Computed values

According to r²SCAN+U, Co₂Ni₇O₁₀(1-13) surface [P-1, no. 2] has a surface energy σ of 1.09 J/m2.
At the r2SCAN meta-GGA level, the V_O× defect in Ta₈Ir₈Ca₁₅NaO₄₈ [P1, no. 1] (oxygen-rich environment) shows a formation enthalpy of 4.29 eV.
According to r2SCAN meta-GGA, a neutral Gd vacancy in La4Gd12Al16O47 [Pm] has a ΔM_tot per vacancy of 8 μB.
At the r²SCAN+U+rVV10 level, copper metasilicate [Pmma, no. 51] shows a compression modulus of 64 GPa.
According to G0W0 with spin-orbit coupling, SnSr₃Se₄ [I-43m, no. 217] has a calculated Eg of 3.20 eV.
According to r2SCAN meta-GGA, Tl2WO4 [C2] has a self-trapping energy EST of a hole of 0.76 eV and a self-trapped hole (STH) level above Ev of 2.17 eV.
According to HSE06 hybrid DFT, alpha-gadolinium sesquisulfide has a formation energy per atom of -2.27 eV per atom.
According to r²SCAN+rVV10, Ga₂InO₄F [R-3m, no. 166] has a formation energy per atom of -2.17 eV per atom.
According to r²SCAN+rVV10, against HSE06's band edges, the Hᵢ defect in SnInI₃ [R-3, no. 148] has a defect donor level below the conduction band edge of 1.46 eV, an acceptor transition level relative to the valence band maximum of 0.21 eV, a deepest defect level measured from the nearest band edge of 0.21 eV and a ΔE_form(H_i, q = +1, EF = E_VBM) for a H₂ gas reservoir of 1.35 eV.
At the r2SCAN meta-GGA level, Pd₄ThCsSi₂P₂ [P4/mmm, no. 123] shows a volume per atom of 21.2 Å^3/atom.
At the r2SCAN meta-GGA level, Pd3B [Cmcm] shows a volume per atom of 13.5 Å^3/atom. Experiment gives Pd3B (Pnma) a volume of 12.49 Å³/atom (diffraction).
According to r2SCAN meta-GGA, ordered Sr₀.₅Ca₀.₅F₂ [P4/mmm, no. 123] has a crystallographic density Dx of 3.81 g/cm³, a ΔE vs. competing phases of 16 meV atom⁻¹ and a cohesive energy Ec of 5.46 eV per atom.
At the r2SCAN meta-GGA level, TaRhO₄ [Cmmm, no. 65] shows a magnetic moment of 0.00 μ_B/atom.
At the HSE06 hybrid DFT level, Mg₂TeO₅ [Cmcm, no. 63] shows a magnetic moment of 0.00 μ_B/atom.
At the r2SCAN meta-GGA level, cubic Laves phase Mo₂Hf shows a volume per atom of 17.9 Å^3/atom. Experiment gives Mo2Hf (Fd-3m) a volume of 17.90 Å³/atom (diffraction).
According to r²SCAN+rVV10, the (105) surface of La2Sn [I4/mmm] has a work function φ of 2.73 eV.
According to r²SCAN+rVV10, vacancy-ordered double perovskite cesium hafnium chloride(111) surface has an ionisation potential from a semi-local functional of 7.08 eV and an electron affinity Eea calculated with a semilocal XC functional of 2.47 eV.
According to r2SCAN meta-GGA, Cs₃VO₅ [Cm, no. 8] has a crystallographic density Dx of 4.41 g/cm³, a ΔE vs. competing phases of 109 meV atom⁻¹ and a cohesive energy Ec of 4.32 eV per atom.
According to r²SCAN+U, the V_O× defect in FeGaAs₂O₈ [C2/m, no. 12] has a ΔM_tot per vacancy of 0.00 μB.
At the r2SCAN meta-GGA level, CdCu₄Tb [F-43m, no. 216] shows a formation energy per atom of -0.26 eV per atom.
According to r2SCAN meta-GGA, MoTaTi₂C₄ [P6₃/mmc, no. 194] has a compression modulus of 306 GPa.
At the r2SCAN meta-GGA level, sodium aluminate(010) surface [Cm, no. 8] shows a surface energy σ of 1.29 J/m2.
According to r2SCAN meta-GGA, Ti2GeN4 [Fd-3m] has a compression modulus of 251 GPa.
According to r2SCAN meta-GGA, ordered CdSe₀.₇₅S₀.₂₅ [Pmn2₁, no. 31] has an ion-clamped dielectric constant (r²SCAN) of 6.12.